First-principles data

CaLaMgTaO6 [Pc, No. 7] by r2SCANh => calculated minimum direct energy gap 5.69 eV, calculated band gap in the presence of spin-orbit coupling 5.62 eV, ρ 6.50 g/cm³, energy relative to competing phases -23 meV/atom
hexagonal ZrP by r2SCAN => atomic volume 18.7 A^3/atom; vs expt.: ZrP (Fm-3m): volume = 18.30 Å³/atom (diffraction)
Cd4Te3Se [I-42m, No. 121] by r2SCAN+rVV10 => atomic volume 32.9 A^3/atom
Bi3Te2S2 [C2/m, No. 12] by r2SCAN+rVV10 => degree of current spin polarization (negative when minority-spin dominated) 0.00 %, rms Fermi velocity 5.00 10⁵ m/s, minimum directional plasma frequency 1.92 eV, electron mean free path–resistivity product λρ_0 29.8 10⁻¹⁶ Ω m², (ρλ)_min (best transport axis) 22.5 10⁻¹⁶ Ω m², worst-axis ρλ product 60.8 10⁻¹⁶ Ω m²